How well do first-principles methods describe CeNi2Al5 (Immm)?

Volume
- calculated, PBE: 16.75 Å³/atom
- calculated, r2SCAN: 16.64 Å³/atom
- measured: 16.70 Å³/atom (diffraction)